Computed values

compound  space group  case  method  remark  result  experimental value
FeSi-type RuSi  P213  -  GGA-PBEsol  -  calculated largest gap near E_F 0.235 eV; calculated gap between the highest occupied and lowest unoccupied levels 0.235 eV  band gap 0.26 eV (electrical transport)
SnSiS4  P-4m2  -  HSE06  -  calculated largest gap near E_F 2.366 eV; calculated gap between the highest occupied and lowest unoccupied levels 2.366 eV  -
Ga4Te2SeS  P3m1  Hg_Ga center (site 3 of 4), with 6.25% mercury  HSE06  -  calculated largest gap near E_F 0.754 eV; calculated gap between the highest occupied and lowest unoccupied levels 0.000 eV  -
NbTaAl2O8  Pnc2  -  GGA-PBEsol  -  calculated largest gap near E_F 2.825 eV; calculated gap between the highest occupied and lowest unoccupied levels 2.825 eV  -
chalcopyrite MgSiN2  I-42d  Al substituting for Si, 12.5% Al  HSE06  -  calculated largest gap near E_F 4.425 eV; calculated gap between the highest occupied and lowest unoccupied levels 0.142 eV; highest spin moment of any atom 0.105 Bohr magnetons  undoped MgSiN2 (Pna21): band gap 5.6 eV (X-ray emission and absorption)
SnGeSiN4  Pm  -  r²SCANh  -  calculated largest gap near E_F 2.671 eV; calculated gap between the highest occupied and lowest unoccupied levels 2.671 eV  -
AlGaIn2N4  P21  Zn_Ga center, 1-in-4 replacement  GGA-PBEsol  -  calculated largest gap near E_F 0.850 eV; calculated gap between the highest occupied and lowest unoccupied levels 0.000 eV  -
RuSbAs  Pmn21  (010) biaxial strain ε_∥ = -1%, ordered-cell indexing  PBE0@PBE  -  calculated largest gap near E_F 1.227 eV; calculated gap between the highest occupied and lowest unoccupied levels 1.227 eV  -
Zn2MgO3  P3m1  neutral Zn_i center, periodic cell with 36 atoms  LDA  -  calculated largest gap near E_F 1.024 eV; calculated gap between the highest occupied and lowest unoccupied levels 1.024 eV  Zn2MgO3 (alloy, P63mc): band gap 3.99 eV (film, optical transmission)
ZrHf3O8  Pmm2  -  LAK  -  calculated largest gap near E_F 5.140 eV; calculated gap between the highest occupied and lowest unoccupied levels 5.140 eV  -
Pd3P2S8  P-3m1  neutral S_Pd center, periodic cell with 26 atoms  PBE+D3(BJ)  -  calculated largest gap near E_F 1.386 eV; calculated gap between the highest occupied and lowest unoccupied levels 1.386 eV  undoped Pd3P2S8 (P-3m1): optical gap 2.2 eV (approximate value)
Al4Sb3As  P-43m  neutral O_i center, periodic cell with 32 atoms  PBE0@PBE  -  calculated largest gap near E_F 2.027 eV; calculated gap between the highest occupied and lowest unoccupied levels 2.027 eV  -
MgSiO3  R32  Sn substituting for Si, 1 in 8  GGA-PBEsol  -  calculated largest gap near E_F 3.819 eV; calculated gap between the highest occupied and lowest unoccupied levels 3.819 eV  undoped MgSiO3 (enstatite, Pbca): band gap 8.8 eV (300 K, normal-incidence specular reflectance)
MgZn3O4  P3m1  In substituting for Zn (site 2 of 3), 8.33% In  LDA  -  calculated largest gap near E_F 0.812 eV; calculated gap between the highest occupied and lowest unoccupied levels 0.000 eV  MgZn3O4 (alloy, P63mc): band gap 3.83 eV (film, optical absorption)
Al3InN4  Pm-3m  -  GGA-PBE  -  calculated largest gap near E_F 1.944 eV; calculated gap between the highest occupied and lowest unoccupied levels 1.944 eV  -
GeSiO4  Cmmm  -  HSE06@PBE  -  calculated largest gap near E_F 4.896 eV; calculated gap between the highest occupied and lowest unoccupied levels 4.896 eV  -
Sn3HfO8  C222  -  r²SCANh  -  calculated largest gap near E_F 4.013 eV; calculated gap between the highest occupied and lowest unoccupied levels 4.013 eV  -
alpha-AlNaO2  R-3m  -  GGA-PBEsol  -  calculated largest gap near E_F 4.923 eV; calculated gap between the highest occupied and lowest unoccupied levels 4.923 eV  -
SnHfS3Se  P3m1  Br_S center (site 2 of 3), 1-in-12 replacement  PBE+D3(BJ)  -  calculated largest gap near E_F 0.529 eV; calculated gap between the highest occupied and lowest unoccupied levels 0.000 eV  -
Na2SiO3  Cm  -  r²SCAN  -  calculated largest gap near E_F 4.675 eV; calculated gap between the highest occupied and lowest unoccupied levels 4.675 eV  -
Ge5SiN8  R-3m  C substituting for N (next to 4 Ge), 1 in 16  GGA-PBE  doubtful  calculated largest gap near E_F 1.543 eV  -
ferroelectric orthorhombic HfO2  -  -  PBE0  -  calculated largest gap near E_F 6.850 eV; calculated gap between the highest occupied and lowest unoccupied levels 6.850 eV  HfO2 (phase not stated): band gap 5.5 eV (bulk)
Ge3Si5  P3m1  neutral Va_Si center (site 4 of 5), periodic cell with 32 atoms  GGA-PBE  -  calculated largest gap near E_F 0.207 eV; calculated gap between the highest occupied and lowest unoccupied levels 0.207 eV  -
Sr6AlGaN6  P-6  neutral N vacancy (next to 1 Ga), 28-atom cell  PW91  doubtful: the moment doesn't fit the electron count, so bands are partly filled on this k-mesh  calculated largest gap near E_F 0.565 eV; calculated gap between the highest occupied and lowest unoccupied levels 0.000 eV  -
In4Se3S  P3m1  -  HSEsol  -  calculated largest gap near E_F 1.038 eV; calculated gap between the highest occupied and lowest unoccupied levels 1.038 eV  -
LaRbS2  R-3m  neutral La_Rb center, -2% biaxial strain in the (0001) plane, 28-atom supercell  HSE06  -  calculated largest gap near E_F 2.629 eV; calculated gap between the highest occupied and lowest unoccupied levels 0.251 eV; highest spin moment of any atom 0.288 Bohr magnetons  LaRbS2 (R-3m): band gap 3.84 eV (doped, band edge in photoluminescence excitation)
MoWS2Se2  Pm  Sb_Se center (site 1 of 4), 1-in-8 replacement  HSE06  -  calculated largest gap near E_F 1.013 eV; calculated gap between the highest occupied and lowest unoccupied levels 0.000 eV  MoWS2Se2 (alloy, P63/mmc): optical gap 1.74 eV (nanostructure, UV-Vis absorbance)
Cd5Se4Te  Cm  neutral Se vacancy (site 4 of 4), 30-atom cell  HSE06  -  calculated largest gap near E_F 0.853 eV; calculated gap between the highest occupied and lowest unoccupied levels 0.853 eV  CdSe0.8Te0.2 (alloy, P63mc): band gap 1.56 eV (film, optical absorption)
GeBiSbTe4  R3m  neutral Bi_Sb center, periodic cell with 28 atoms  HSE06@PBE  -  calculated largest gap near E_F 0.621 eV; calculated gap between the highest occupied and lowest unoccupied levels 0.621 eV  undoped GeBiSbTe4 (trigonal, R-3m): band gap 0.2 eV
VBi2AsO8  C2  -  r²SCAN  -  calculated largest gap near E_F 2.658 eV; calculated gap between the highest occupied and lowest unoccupied levels 2.658 eV  -
Ga3PAs2  Pmm2  S_As center (site 3 of 3), 1-in-8 replacement  r²SCAN  -  calculated largest gap near E_F 1.020 eV; calculated gap between the highest occupied and lowest unoccupied levels 0.000 eV  -
zinc blende ZnS  -  Ag_Zn center, with 12.5% silver  LDA  -  calculated largest gap near E_F 1.654 eV; calculated gap between the highest occupied and lowest unoccupied levels 0.000 eV  undoped ZnS (sphalerite, F-43m): band gap 3.54 eV (298 K)